Calculated properties

SrCu₂O₃ [Cmmm]
functional: DFT-r2SCAN
frequency of the lowest Γ-point optical mode (negative values denote imaginary frequencies): 120.8 1/cm

CdSnSTe [Pmm2]
functional: PET-OMAD-S (machine-learned potential)
incompressibility: 33 GPa

Ba₂AuP [Fm3̄m]
functional: MACE-MPA-0 (machine-learned potential)
formation energy: -0.86 eV/atom

MnPbAl₂ [I4/mmm], cell parameters taken from MnGaAl₂
functional: DFT-r2SCAN
remark: without LO-TO splitting
ω_max(Γ): 379 1/cm

TeSe₃O₈ [Ama2], under uniaxial strain of -3% in the [010] direction
functional: r2SCAN+D3(BJ)
calculated lowest direct band-gap energy E_dir: 3.854 eV

Ca₂CdSe₂F₂ [P4̄m2]
functional: DFT (LDA)
elastic modulus C33: 106.4 GPa
elastic modulus C44: 30.61 GPa
VRH Poisson's ratio: 0.301
longitudinal sound speed in the polycrystalline material: 4.788 km s⁻¹
transverse acoustic velocity vT in polycrystalline form: 2.555 km s⁻¹
elastic Debye temperature θD: 319.7 K

YHfZr2N [P4/mmm]
functional: DFT-PBEsol
basal-plane ρλ: 9.754 10⁻¹⁶ Ω m²
ρ0 × λ (∥ c): 12.36 10⁻¹⁶ Ω m²
VRH Poisson's ratio: 0.287
longitudinal sound speed in the polycrystalline material: 5.047 km s⁻¹
transverse acoustic velocity vT in polycrystalline form: 2.759 km s⁻¹
elastic Debye temperature θD: 342.6 K

ZrAuIn [F-43m]
functional: DFT-PBEsol
atomic volume: 22.1 Å3/atom

InGa5Al2As8 [R3m]
functional: DFT-PBEsol
elastic modulus C44: 34.42 GPa
VRH Poisson's ratio: 0.257
empirical-model Hv: 5.917 GPa
longitudinal sound speed in the polycrystalline material: 4.915 km s⁻¹
transverse acoustic velocity vT in polycrystalline form: 2.811 km s⁻¹
elastic Debye temperature θD: 325.2 K

TaVW₂ [Imm2]
functional: PBEsol+DMFT
maximum long-time d-shell magnetic moment in the paramagnetic phase: 0.220 μ_B
largest equal-time local magnetic moment of any d shell: 1.819 μ_B
quasiparticle mass enhancement: 1.111

Hf₂MoPd [P4/mmm]
functional: DFT-PBEsol
atomic volume: 17.6 Å3/atom

PdRh₂ [I4/mmm]
functional: DFT (LDA)
atomic volume: 13.6 Å3/atom

tetragonal barium lead oxide, biaxially strained by -2% in the (100) plane
functional: r2SCAN+rVV10
energy difference ΔE with respect to the unstrained lattice: 9.171 meV per atom
mean in-plane stress σ∥ (positive = tensile): -4.909 GPa

CsYLuF7 [Amm2]
functional: DFT (LDA)
remark: doubtful: it includes the strain energy of another functional's geometry
formation energy: -4.08 eV/atom

MgScPt [P2₁/m]
functional: DFT-HSE06
calculated energy band gap: 0.00 eV

LiCaAs [P6₃/mmc]
functional: EV93
effective mass of electrons: 0.48 m_e

mercury(II) telluride [F4̄3m], P = 8 GPa
functional: DFT-r2SCAN
atomic volume: 30.9 Å3/atom
experiment: HgTe (F-43m) at ambient pressure: volume = 34.01 Å³/atom (diffraction)

SrCoO₆Cl [P312]
functional: LDA+U
remark: without LO-TO splitting
ω_max(Γ): 758 1/cm

CaZnLaAg [P4mm]
functional: r2SCAN+SOC
electronic DOS in a window of about ±0.2 eV centered on the Fermi energy: 0.781 states/eV per atom

Sn3As2Se5S [P1]
functional: DFT-r2SCAN
Hill shear modulus: 10.91 GPa
E_Hill: 28.90 GPa
maximum phonon frequency at Γ (simulation cell): 337.6 1/cm
enthalpy of mixing ΔH_mix from the P3̄ end members Sn₃As₂S₆ and Sn₃As₂Se₆: 0.847 meV per atom
VRH Poisson's ratio: 0.325
longitudinal sound speed in the polycrystalline material: 2.895 km s⁻¹

Pb₂NiN₂ [I4/mmm], cell parameters taken from Ca₂NiN₂
functional: DFT-r2SCAN
avg. NN distance rNN: 2.087 Å
mean bond length between the Pb site and its 5 nearest neighbours: 2.513 Å

CGeSi8 [R3m]
functional: DFT-r2SCAN
volumetric mass density: 2.787 g cm⁻³
avg. NN distance rNN: 2.226 Å
unit cell dimension a: 3.729 Å
lattice parameter c: 45.92 Å
mean bond length between the C site and its 4 nearest neighbours: 2.147 Å

KYIn₂I₅Cl [P1]
functional: DFT-r2SCAN
atomic volume: 44.5 Å3/atom

Mo₃S₂Se₃Te [Cm]
functional: HSE06+D3(BJ)
calculated lowest direct band-gap energy E_dir: 1.745 eV